crystal & space group & theory & result & experiment \\
\hline
KYF4 & P4/mmm & DFT (r2SCAN) & mass density 3.73 g/cm3; energy above the convex hull of competing phases 23 meV atom⁻¹; cohesive energy 5.41 eV/atom & KYF4 (trigonal, P31): density = 3.49 g/cm³ (300 K) \\
TlLa$_{2}$I$_{2}$ & R-3m, no. 166 & DFT (r2SCAN) & mass density 6.00 g/cm3; energy above the convex hull of competing phases 32 meV atom⁻¹; cohesive energy 3.70 eV/atom; electronic DOS g(E$_{F}$) 0.49 per eV per atom & - \\
Ac3S4 & I-43d & r²SCAN+rVV10 & mass density 7.34 g/cm3; energy above the convex hull of competing phases 22 meV atom⁻¹; cohesive energy 5.85 eV/atom; electronic DOS g(E$_{F}$) 0.91 per eV per atom & - \\
Sc$_{4}$GeAs$_{3}$ & Cmmm, no. 65 & DFT (r2SCAN) & mass density 4.80 g/cm3; energy above the convex hull of competing phases 72 meV atom⁻¹; cohesive energy 4.91 eV/atom; electronic DOS g(E$_{F}$) 0.26 per eV per atom & - \\
TlGaGeSiO$_{6}$ & I4$_{1}$/a, no. 88 & DFT (r2SCAN) & mass density 4.95 g/cm3; energy above the convex hull of competing phases 1 meV atom⁻¹; cohesive energy 5.17 eV/atom & - \\
ReRuOsB$_{6}$ & Pmn2$_{1}$, no. 31 & DFT (r2SCAN) & mass density 11.02 g/cm3; energy above the convex hull of competing phases 35 meV atom⁻¹; cohesive energy 6.89 eV/atom; electronic DOS g(E$_{F}$) 0.17 per eV per atom & - \\
Li$_{3}$NiIr$_{5}$Zn & Cm, no. 8 & DFT (PBEsol) & mass density 14.13 g/cm3; energy above the convex hull of competing phases 49 meV atom⁻¹; electronic DOS g(E$_{F}$) 0.71 per eV per atom & - \\
wurtzite BP & P63mc & r²SCAN+rVV10 & mass density 2.98 g/cm3; cohesive energy 5.41 eV/atom & BP (F-43m): density = 2.9 g/cm³, cohesive energy = 5.14 eV per atom (with the zero-point energy taken out) \\
Rb$_{4}$Pd$_{2}$PoSe$_{2}$S & Pmm2, no. 25 & vdW-DF3-opt2 & mass density 5.28 g/cm3; energy above the convex hull of competing phases 20 meV atom⁻¹ & - \\
ZnBe$_{2}$O$_{3}$ & Imm2, no. 44 & DFT (r2SCAN) & mass density 4.43 g/cm3; cohesive energy 5.40 eV/atom & - \\
Y$_{3}$Se$_{4}$ & C2/m, no. 12 & r²SCAN+rVV10 & mass density 5.14 g/cm3; energy above the convex hull of competing phases -6 meV atom⁻¹; cohesive energy 5.59 eV/atom; electronic DOS g(E$_{F}$) 0.27 per eV per atom & - \\
PbCu$_{3}$Ti$_{2}$O$_{7}$ & P6$_{3}$/mcm, no. 193 & DFT (r2SCAN) & mass density 6.39 g/cm3; energy above the convex hull of competing phases 179 meV atom⁻¹; cohesive energy 5.17 eV/atom; electronic DOS g(E$_{F}$) 0.23 per eV per atom & - \\
MoO$_{2}$F & P4/mmm, no. 123 & r²SCAN+rVV10 & mass density 4.27 g/cm3; energy above the convex hull of competing phases 104 meV atom⁻¹; cohesive energy 5.41 eV/atom; electronic DOS g(E$_{F}$) 0.17 per eV per atom & - \\
Sc$_{2}$MgAl$_{5}$ & P4/mmm, no. 123 & r²SCAN+rVV10 & mass density 2.92 g/cm3; energy above the convex hull of competing phases 22 meV atom⁻¹; cohesive energy 4.04 eV/atom; electronic DOS g(E$_{F}$) 0.34 per eV per atom & - \\
MoTe2 & P-3m1 & vdW-DF3-opt2 & mass density 7.75 g/cm3; energy above the convex hull of competing phases 56 meV atom⁻¹; electronic DOS g(E$_{F}$) 0.13 per eV per atom & MoTe2 (P63/mmc): density = 7.7 g/cm³ \\
Ba$_{3}$SnO & Imma, no. 74 & DFT (r2SCAN) & mass density 5.54 g/cm3; energy above the convex hull of competing phases -59 meV atom⁻¹; cohesive energy 4.07 eV/atom; electronic DOS g(E$_{F}$) 0.02 per eV per atom & - \\
Na3BiSe3 & P213 & DFT (r2SCAN) & mass density 4.73 g/cm3; energy above the convex hull of competing phases 26 meV atom⁻¹; cohesive energy 2.88 eV/atom & - \\
Sc$_{4}$Nb$_{5}$C$_{4}$N$_{5}$ & P-3m1, no. 164 & DFT (PBEsol) & mass density 6.41 g/cm3; energy above the convex hull of competing phases 22 meV atom⁻¹; electronic DOS g(E$_{F}$) 0.27 per eV per atom & - \\
Mg$_{2}$Hg$_{2}$Te$_{3}$I$_{2}$ & I-4m2, no. 119 & rev-vdW-DF2 & mass density 5.40 g/cm3; energy above the convex hull of competing phases 37 meV atom⁻¹ & - \\
Al$_{2}$SiO$_{5}$ & Imm2, no. 44 & DFT (r2SCAN) & mass density 3.69 g/cm3; energy above the convex hull of competing phases 33 meV atom⁻¹; cohesive energy 6.42 eV/atom & Al2SiO5 (β): density = 3.25 g/cm³ \\
GeSeS & Pmm2, no. 25 & r²SCAN+rVV10 & mass density 4.19 g/cm3; energy above the convex hull of competing phases 50 meV atom⁻¹; cohesive energy 3.58 eV/atom & GeSeS (α): density = 4 g/cm³ \\
Ba$_{9}$La$_{2}$Ti$_{12}$O$_{36}$ & Cm, no. 8 & DFT (r2SCAN) & mass density 5.82 g/cm3; energy above the convex hull of competing phases 22 meV atom⁻¹; cohesive energy 6.56 eV/atom & - \\
Ba7Ca2Mn5O20 & R-3m & DFT (r2SCAN) & mass density 5.42 g/cm3; energy above the convex hull of competing phases -11 meV atom⁻¹; cohesive energy 5.39 eV/atom & - \\
RuRh$_{3}$AgP$_{12}$ & R-3, no. 148 & r²SCAN+rVV10 & mass density 5.69 g/cm3; cohesive energy 4.66 eV/atom; electronic DOS g(E$_{F}$) 0.131 per eV per atom & - \\
Tl$_{5}$IBr$_{8}$ & I-4, no. 82 & r²SCAN+rVV10 & mass density 6.30 g/cm3; energy above the convex hull of competing phases 64 meV atom⁻¹; cohesive energy 2.47 eV/atom & - \\
AlS & P2/m & DFT (r2SCAN) & mass density 2.09 g/cm3; cohesive energy 4.26 eV/atom & - \\
GaAlSb2 & P-4m2 & r²SCAN+rVV10 & mass density 4.90 g/cm3; energy above the convex hull of competing phases 2 meV atom⁻¹; cohesive energy 3.31 eV/atom & - \\
Cu2Zn2Ga & P-3m1 & DFT (r2SCAN) & mass density 7.63 g/cm3; energy above the convex hull of competing phases 34 meV atom⁻¹; cohesive energy 2.80 eV/atom; electronic DOS g(E$_{F}$) 0.22 per eV per atom & - \\
Co$_{5}$In$_{11}$ & P2/m, no. 10 & DFT (r2SCAN) & mass density 8.12 g/cm3; cohesive energy 3.09 eV/atom; electronic DOS g(E$_{F}$) 0.118 per eV per atom & - \\
Mg$_{2}$ZnN$_{2}$ & I4/mmm, no. 139 & DFT (PBEsol) & mass density 2.96 g/cm3; energy above the convex hull of competing phases 10 meV atom⁻¹ & - \\
PbZnF$_{6}$ & R-3, no. 148 & DFT (r2SCAN) & mass density 5.81 g/cm3; energy above the convex hull of competing phases -32 meV atom⁻¹; cohesive energy 3.49 eV/atom & - \\
Mg5OS4 & R-3m & r²SCAN+rVV10 & mass density 2.81 g/cm3; cohesive energy 4.24 eV/atom & - \\